Calculated properties

With PBEsol, we obtain for Pb3ZrSn2O9 (space group Pmm2) (-0.5% biaxial strain in the (001) plane) a V/N of 13.9 Å³/atom. With PET-OMAD-S (machine-learned potential), we obtain for PtGa (space group P213) a V/N of 14.7 Å³/atom. Calculations on ScAlN2 (space group Pna21, no. 33) with RPBE yield a V/N of 12.6 Å³/atom. With r2SCAN, we obtain for CsCl-type LaHg (space group Pm-3m) a V/N of 29.7 Å³/atom. Experiment gives LaHg (Pm-3m) a volume of 28.25 Å³/atom (diffraction). With MACE-MPA-0 (machine-learned potential), we obtain for ZrTa5C6 (space group C2/m, no. 12) a V/N of 11.4 Å³/atom. With PBEsol, we obtain for Na2Mg2GeSe (space group Pmm2) a V/N of 26.8 Å³/atom. With PBEsol, we obtain for Pt3NiGeSi3 (space group Pm) (at 4 GPa) a V/N of 14.2 Å³/atom. With PBE, we obtain for HfSi4C5 (space group R3m) a V/N of 11.5 Å³/atom. With PET-OMat-S (machine-learned potential), we obtain for Ti2AgCu3Al2 (space group Pm, no. 6) (-4.5% biaxial strain in the (010) plane) a V/N of 13.8 Å³/atom. With PBEsol, we obtain for Cs2Pb2Br3Cl3 (space group R-3m) (+2% biaxial strain in the (0001) plane) a V/N of 38.2 Å³/atom. With LDA, we obtain for Ti2Mo2SeTe7 (space group P3m1, no. 156) a V/N of 24.3 Å³/atom. With PBE+U, we obtain for Cs2VF5 (space group Cmcm) a V/N of 22.1 Å³/atom. Calculations on SrCaSn2O6 (space group I-42m, no. 121) with PBEsol yield a V/N of 12.9 Å³/atom. Calculations on TiTaAl6 (space group Cmmm) with PBE yield a V/N of 16.0 Å³/atom. With PBE+U, we obtain for Cu5MnF8 (space group R-3m) a V/N of 13.3 Å³/atom. With PBEsol, we obtain for wurtzite InN (space group P63mc) a V/N of 15.3 Å³/atom. In experiments on it, the volume is 15.39 Å³/atom (diffraction). Calculations on SnSi3O8 (space group Pmmm, no. 47) (+1% biaxial strain in the (001) plane) with PBEsol yield a V/N of 9.1 Å³/atom. Calculations on Cu3Mn (space group Pmmm) (-1.5% biaxial strain in the (001) plane) with PBEsol yield a V/N of 11.6 Å³/atom. With PBEsol, we obtain for cubic double perovskite Pb2ScNbO6 a V/N of 13.3 Å³/atom. Calculations on NbF5 (space group I4/m, no. 87) with r²SCAN+D3(BJ) (remark: doubtful) yield a V/N of 13.7 Å³/atom. Measurements on NbF5 (C2/m) find a volume of 14.72 Å³/atom (diffraction). Calculations on Al4PAs3 (space group Pmm2, no. 25) (+2% biaxial strain in the (001) plane) with PBEsol+D3(BJ) yield a V/N of 22.1 Å³/atom. Calculations on Ge5Si9 (space group R3m, no. 160) (-0.75% uniaxial strain along [0001]) with PBE yield a V/N of 21.4 Å³/atom. With PBEsol, we obtain for HfMoO5 (space group I4mm, no. 107) a V/N of 19.1 Å³/atom. Calculations on rock-salt ScN (space group Fm-3m, no. 225) with r2SCAN yield a V/N of 11.5 Å³/atom. In the lab, it shows a volume of 10.94 Å³/atom (diffraction). Calculations on Hf2TiVN4 (space group Cmmm, no. 65) (+2% biaxial strain in the (001) plane) with MACE-MPA-0 (machine-learned potential) yield a V/N of 10.9 Å³/atom. Calculations on Cd2MoSiO6 (space group Fm-3m, no. 225) with PBEsol yield a V/N of 10.5 Å³/atom. Calculations on Ba2ZrTiS6 (space group P-3m1, no. 164) (-1.2% biaxial strain in the (11-20) plane) with PBEsol yield a V/N of 23.0 Å³/atom. Calculations on ZnHgSeTe (space group Pmm2, no. 25) (+1.5% biaxial strain in the (001) plane) with PET-MAD-S 1.6+D3(BJ) (machine-learned potential) yield a V/N of 28.6 Å³/atom. Calculations on PdNiGe2 (space group Pmn21, no. 31) (-1% uniaxial strain along [001]) with PBE yield a V/N of 15.2 Å³/atom. Calculations on MoSnO4 (space group Pmn21, no. 31) with CHGNet 0.3.0 (machine-learned potential) yield a V/N of 12.4 Å³/atom. Calculations on ZrSiSe4 (space group Cmmm) with LDA yield a V/N of 22.6 Å³/atom. Calculations on Si2CGe (space group I-42d) (+1% biaxial strain in the (001) plane) with PET-MAD-S 1.6+D3(BJ) (machine-learned potential) yield a V/N of 14.9 Å³/atom.